DFT results

Ca5As3 (space group P63/mcm), Na substituting for Ca (14-fold site), 1 in 20
functional: r²SCAN
lattice constant a: 8.548 Å
lattice constant c: 6.692 Å
mean distance from the doped site to its 14 nearest neighbours: 3.342 Å
change in volume per atom: -0.478 %

VWCr2 (space group #123), point defect Zr(W), substitution level 1/8
functional: r²SCAN
lattice constant a: 4.196 Å
lattice constant c: 2.979 Å
mean distance from the doped site to its 8 nearest neighbours: 2.623 Å
change in volume per atom: 1.180 %

AuCuAl (space group #40), point defect In(Au), substitution level 1/12
functional: r²SCAN
lattice constant a: 4.486 Å
lattice constant b: 4.694 Å
lattice constant c: 8.267 Å
mean distance from the doped site to its 12 nearest neighbours: 2.815 Å
change in volume per atom: 0.992 %

YOs2Si2 (space group I4/mmm)
functional: r²SCAN
lattice constant a: 4.168 Å
lattice constant c: 9.607 Å
density: 10.46 g/cm³
mean distance to the nearest neighbour: 2.541 Å
shortest distance between two atoms: 2.382 Å
experiment: a = 4.135 Å (diffraction)

TaW2SnS8 (space group #8)
functional: r²SCAN+D3(BJ)
lattice constant a: 12.38 Å
lattice constant b: 3.295 Å
lattice constant c: 11.64 Å
density: 6.546 g/cm³
mean distance to the nearest neighbour: 2.440 Å
β of the conventional cell: 99.17 °

Ba2Ag2AsSb (space group #187)
functional: r²SCAN
lattice constant a: 4.755 Å
lattice constant c: 9.150 Å

Ni5AuCu2In4 (space group #156), point defect Ag(Cu) (next to 3 Au, 5 In and 6 Ni), substitution level 1/6
functional: r²SCAN
lattice constant a: 4.289 Å
lattice constant c: 11.10 Å
mean distance from the doped site to its 14 nearest neighbours: 2.902 Å
change in volume per atom: 1.041 %

Cs2LiAgTiTe4 (space group #3)
functional: GGA-PBEsol
lattice constant a: 6.400 Å
lattice constant b: 6.618 Å
lattice constant c: 8.087 Å
density: 4.956 g/cm³
mean distance to the nearest neighbour: 2.910 Å
mean distance from Li to its 4 nearest neighbours: 2.757 Å

A15 Cr3Ge, point defect Cd(Cr), substitution level 1/24
functional: GGA-PBEsol
lattice constant a: 4.567 Å
mean distance from the doped site to its 14 nearest neighbours: 2.718 Å
change in volume per atom: 2.557 %

Au3Ag4 (space group #12)
functional: r²SCAN
lattice constant a: 13.93 Å
lattice constant b: 2.825 Å
lattice constant c: 7.081 Å
density: 13.63 g/cm³
mean distance to the nearest neighbour: 2.778 Å
β of the conventional cell: 116.7 °

ScRuAl5 (space group #123), point defect Pt(Ru), substitution level 1/4
functional: r²SCAN
lattice constant a: 4.210 Å
lattice constant c: 6.717 Å
mean distance from the doped site to its 8 nearest neighbours: 2.540 Å
change in volume per atom: 0.399 %

NbWV2O8 (space group #8), point defect Cl(O) (site 4 of 8), substitution level 1/24
functional: r²SCAN
lattice constant a: 12.52 Å
lattice constant b: 3.911 Å
lattice constant c: 6.660 Å
mean distance from the doped site to its 4 nearest neighbours: 2.463 Å
change in volume per atom: 2.738 %

AgCuCdSiSe4 (space group #82)
functional: r²SCAN
lattice constant a: 5.834 Å
lattice constant c: 11.26 Å

Co4B6O13 (space group #217), point defect F(O) (4-fold site), substitution level 1/26
functional: r²SCAN
remark: not the ground state
lattice constant a: 7.507 Å
mean distance from the doped site to its 4 nearest neighbours: 2.109 Å
change in volume per atom: 1.659 %

Cd2HgZn2Te5 (space group #8), point defect In(Cd) (site 1 of 2), substitution level 1/6
functional: r²SCAN
lattice constant a: 7.867 Å
lattice constant b: 4.538 Å
lattice constant c: 18.67 Å
mean distance from the doped site to its 4 nearest neighbours: 2.886 Å
change in volume per atom: 1.353 %

Sr3NBi (space group #194)
functional: r²SCAN
lattice constant a: 7.330 Å
lattice constant c: 6.376 Å
density: 5.439 g/cm³
mean distance to the nearest neighbour: 2.749 Å
shortest distance between two atoms: 2.519 Å